- Al2Cu3O6Y (C2/m): HSE06 computed bandgap energy 3.42 eV
- Hf3SnO7 (P21/c): r2SCAN high-frequency dielectric constant ε_∞ (r2SCAN) 5.14
- BiNaPb2S4 (P2/m): r²SCAN+rVV10 net magnetic moment μ 0.00 μB per atom
- NiPt2 (P-3m1), (0001) surface: r2SCAN γ_surf 1.14 J/m^2
- CuIr (P-3m1): r2SCAN average volume per atom 13.1 Å^3/atom
- AsB2P (Pca21): r²SCAN+rVV10 average volume per atom 12.6 Å^3/atom
- As2Ca4Se5Sr2Zn2 (R-3m), V_Se^{0}, Se-rich growth conditions: r²SCAN+rVV10 defect formation energy 5.18 eV
- melilite-type Be2O7SiY2: an estimate of Ce³⁺'s light (r²SCAN+U ΔSCF and a learned potential's force constants, scaled to measurement) est. Ce(III) 5d-to-4f transition energy in emission 3.16 eV
- CaCu2O4Ti (C2/c): the study of doping limits (r²SCAN, against HSE06's band edges) p-type dopability limit above the valence band edge 0.03 eV, n-type dopability limit below the conduction-band minimum (CBM) 1.41 eV
- Cl3La3O6W (P63/m): HSE06 computed E_g (direct) 4.56 eV; vs experimental value: optical gap = 3.84 eV (powder, diffuse reflectance)
- B2CCo4Y(101) slab (Cmmm): r2SCAN γ_surf 2.08 J/m^2
- CsN5Zr4(0001) slab (R-3m): r²SCAN+rVV10 γ_surf 0.31 J/m^2
- Se3Y2 (Pnma): r²SCAN+rVV10 formation energy -2.19 eV per atom
- Cu9KP9Sr9 (R3m): r²SCAN+rVV10 (remark: the magnetic order is undecided) max. atomic moment 0.06 μ_B, magnetic polarization J 0.01 T, spin polarization ratio at the Fermi energy (absolute value) 10 %
- CHfZr(110) slab (Imma): r2SCAN vacuum work function 3.60 eV
- As8Ga31P24Sb (R3m): r²SCANh computed bandgap energy 0.89 eV